First-principles data

Crystal, Space group, System, Theory, Remark, Result, expt.
Li8Rh4Al3Ga, P-43m, -, r²SCAN, -, ΔEf -0.51 eV atom⁻¹, -
ordered Cd0.75Hg0.25Se, Amm2, -, PBEsol+D3, doubtful: it includes the strain energy of another functional's geometry, ΔEf -0.43 eV atom⁻¹, -
tetragonal AgInS2, -, "vanadium-on-In substitution, site fraction 1/10", r²SCAN, -, a 5.873 Å; c lattice constant 11.28 Å; avg. dopant–NN distance (4 neighbors) 2.314 Å; per-atom volume change ΔV/V0 -1.287 %, -
Nb4MnRuIr6, C2/m, -, HSE06, -, magnetization M 0.22 Bohr magnetons per atom, -
K2MgH4, I4/mmm, -, PBEsol, -, volume 15.3 Å³ per atom, volume = 15.82 Å³/atom (diffraction)
Zr2Rh2Au, P4/mbm, -, PBEsol, -, ΔEf -0.71 eV atom⁻¹, -
TlCoBiCl6(11-20) slab, P312, film 13.4 angstroms in thickness, HISS, -, maximum local spin moment 2.755 μB, -
BaPdIn(110) slab, P2_13, film 10.1 angstroms in thickness, PBEsol, -, WF 2.62 eV, -
KH3Cu2P2O8F2, C2/m, "neutral missing O atom (v(O)) (site 2 of 3), 36 atoms per supercell", r²SCAN, -, average outward relaxation of the first-neighbor shell around the defect -0.168 Å; maximum host-atom displacement 0.210 Å, -
NbCrMo4, P2/m, -, PBEsol, -, a 4.395 Å; unit-cell parameter b 4.392 Å; c lattice constant 5.152 Å; mass per unit volume 9.756 g/cm³; mean distance to the closest neighbouring atom 2.689 Å; average distance from Nb to its 8 nearest neighbors 2.690 Å, -
Ge6Si5C3, Cm, -, r2SCAN+SOC, -, density of states within about 0.4 eV of the Fermi energy 0.053 states/eV per atom, -
YFeB(100) slab, P4/nmm, film 3.5 angstroms in thickness, mBEEF, -, calculated energy band gap 0.00 eV, -
Sr3Al2Ge2, Immm, -, PBEsol, -, ΔEf -0.53 eV atom⁻¹, -
ferroelectric LiNbO3, R3c, -, PBE0-1/3, -, calculated widest DOS gap near the Fermi level EF 6.707 eV; calculated energy gap between occupied and unoccupied states 6.707 eV, optical gap = 3.79 eV
PdNi2Ge2Si, P4mm, -, r2SCAN+rVV10, -, density of states within about 0.4 eV of the Fermi energy 0.422 states/eV per atom, -
HgSe, P42/mnm, "Cu substituting for Hg, 1 in 16", r2SCAN+D4, -, substitution energy 0.60 eV, -
BaAg2SiS2Te2(100) slab, C2, film 17.8 angstroms in thickness, r²SCAN, "doubtful: the cells may differ in a second way, such as a distortion that only some of them made, so their differences needn't come from the stated change", electron affinity 3.88 eV, -
YFe2Ga2C, P4/mmm, "neutral C-on-Ga antisite defect (C(Ga)), 24 atoms per supercell", MGGAC, "doubtful: the cells may be in different spin or electronic states, so their differences needn't come from the stated change", density of states within about 0.4 eV of the Fermi energy 0.405 states/eV per atom; total spin moment per cell 14.76 μB, -
Mg5Y, R32, "neutral missing Y atom (v(Y)), 24-atom simulation cell, Mg-rich chemical potentials", LDA, doubtful: it includes the strain energy of another functional's geometry, defect formation enthalpy ΔHf 0.93 eV, -
CaAg6In6, C2/m, -, r²SCAN, -, a 11.38 Å; unit-cell parameter b 9.698 Å; c lattice constant 5.745 Å, -
TaNb2W4Mo, Pmmm, "neutral Ta vacancy, 32-atom cell, from the pure elements", PET-MAD-S 1.6 (machine-learned potential), -, defect formation enthalpy ΔHf 3.00 eV, -
Sc3Zr5N8, R-3m, -, OFR2, -, density of states within about 0.4 eV of the Fermi energy 0.275 states/eV per atom, -
VFeF6, R-3, "Ni-on-Fe substitution (Ni(Fe)), site fraction 1/4", r²SCAN, -, total spin moment per cell 10 μB; maximum local spin moment 4.095 μB, -
Ag2CdSiSe2Te2, Fmm2, "(110) surface, 15.1 Å film", LDA, -, E_vac − E_VBM 5.42 eV, -
CoPt2Pd, R-3m, -, HSE06, -, density of states within about 0.2 eV of the Fermi energy 0.407 states/eV per atom; near-EF spin polarization -21.88 %; maximum local spin moment 2.329 μB, -
Mo, -, "(001)-oriented slab, about 8 Å thick, with tungsten in place of the outermost molybdenum", HSE12s, -, density of states within about 0.2 eV of the Fermi energy 0.648 states/eV per atom, -
Au6Ag2Zn3, C2/m, "Hg-on-Ag substitution (Hg(Ag)), site fraction 1/6", r2SCAN+SOC, -, density of states within about 0.4 eV of the Fermi energy 0.241 states/eV per atom, -
CaPtH4(100) slab, Immm, film 9.6 angstroms in thickness, TM, -, calculated direct band gap 1.605 eV, -
ScTiAg4, P4/mmm, "Pd-on-Ag substitution (Pd(Ag)) (next to 5 Ag, 4 Sc and 1 Ti), site fraction 1/16", HSE06, -, density of states within about 0.4 eV of the Fermi energy 0.299 states/eV per atom; near-EF spin polarization -3.51 %; total spin moment per cell 3.553 μB; maximum local spin moment 1.161 μB, -
TaSiGe, Fmm2, -, SCAN+rVV10, -, density of states within about 0.4 eV of the Fermi energy 0.269 states/eV per atom, -
Ag2B2S3Se, C2, "Te substituting for S (site 2 of 2), 1 in 12", MACE-MPA-0+D3(BJ) (machine-learned potential), -, substitution energy 1.55 eV, -
scheelite-type LuVO4, I41/a, "Ag substituting for Lu, 1 in 8", PBEsol, -, substitution energy 11.26 eV, -